* ordered Mg0.75Zn0.25O in No. 221: DFT-LDA computed smallest direct gap 3.645 eV
* O2Si in No. 9, -1.2% [010] uniaxial strain: DFT-LDA computed smallest direct gap 5.579 eV; vs experiment: unstrained O2Si (P42/mnm): optical gap 8.75 eV (single crystal, 290 K, optical absorption threshold)
* ordered Sn0.5Ge0.5S0.5Se1.5 in No. 156: PBE0@PBE computed smallest direct gap 1.759 eV
* 2H-Se2W, (0001) in-plane biaxial strain of +1%: DFT-LDA computed smallest direct gap 1.485 eV; vs experiment: unstrained Se2W (2H, P63/mmc): smallest direct gap 1.73 eV